Simulation summary

Compound & Space group & Case & experiment & Theory & Calculated band gap Eg [eV] \\
\hline
TiMn2Ga5(100) surface & I4/mmm & 9.5 Å thick layer & - & HSE & 0.0 \\
Pt2NiCu9 & P-3m1 & - & - & HSE & 0.0 \\
Ca3Mg2In3 & Immm & - & - & HSE12s & 0.0 \\
Zr3RhCo2Ga3 & - & slab model of the (10-10) surface, thickness t ≈ 12 Å (ordered-cell indices), Fe substitution at the outermost Co sites & - & HSE & 0.0 \\
LiZrRhSn & F-43m & - & - & r2SCAN+rVV10 & 1.5 \\
Ti2NbSn & Ama2 & - & - & r2SCAN+D3(BJ) & 0.0 \\
ZrW2Te6 & P-31m & - & - & vdW-DF3-opt2 & 0.0 \\
Nb4Pt(100) surface & Fmmm & 6.9 Å thick layer & - & HSE & 0.0 \\
Sc3GeS2 & Immm & (001) surface, 5.6 Å film & - & r²SCAN & 0.0 \\
Mo3W3Al8 & Amm2 & - & - & r²SCAN & 0.0 \\
Au2Sb(11-20) surface & P6_3/mmc & 4.2 Å thick layer & - & HSE & 0.0 \\
Ti4FeZn & P4/mmm & - & - & PBEsol+DMFT & 0.0 \\
SrCaAg2As2(11-20) surface & P-3m1 & 8.9 Å thick layer & - & HISS & 0.8 \\
lanthanum fluoride & P6_3/mmc & - & LaF3 (P-3c1): optical gap = 10.1 eV (295 K, synchrotron VUV absorption edge) & HSE & 9.4 \\
Li3PTe4 & Pmn2_1 & - & - & DD-r2SCANH & 2.0 \\
AuBO2 & C2/c & - & - & HSE06+D3 & 3.1 \\
BaMgSi(010) surface & Pnma & 7.1 Å thick layer & - & HSE & 0.2 \\
Na3Cu3P2Se4S4 & P1 & - & - & HSEsol & 2.5 \\
Ag2ZnIn & I4/mmm & (100) surface, 4.1 Å film & - & GAM & 0.0 \\
MgY2Ga2 & P4/mbm & - & - & HSE & 0.0 \\
La2BiS & R-3m & - & - & SOGGA & 0.0 \\
Na5AgAs2 & C2/m & - & - & GGA-PBEsol & 0.3 \\
Y2Pt6Al & - & slab model of the (001) surface, thickness t ≈ 12 Å (ordered-cell indices), Au substitution at the outermost Pt sites & - & HSE & 0.0 \\
Cu3Al4 & R3m & (11-20) surface, 5.5 Å film & - & HSE & 0.0 \\